Simulation summary

Ba4 O3 [#166] was studied in r2SCAN, where its minimum principal-axis plasma energy ħω_p,min equals 1.70 eV, its intermediate principal plasma energy normalized to the largest equals 1, its solar absorption efficiency of a flat surface equals 64 %, its LSPR quality factor −ε′/ε″ (λ = 1550 nm) equals 1.05, its spectral reflectance at 1550 nm equals 72 % and its polarised reflectance contrast ΔR at 1550 nm equals 5 points.

As measured, ZnGeN2 (Pna21) has a band gap of 3.2 eV (powder, diffuse reflectance at room temperature). Within r2SCAN's bands with HSE06's correction to the gap (with spin-orbit coupling), ZnGeN2 [I-42d] (temperature: 300, carriers: electrons, doping: 19) is found to have a calculated E_g (with SOC) of 2.95 eV.

carbon dioxide-III [#64] was studied in HSE06+D3, where its magnetization M equals 0.0 μB/atom.

Within r2SCAN+U, Ag1 Fe1 O4 Pt1 [#10] is found to have a bulk modulus B of 85 GPa.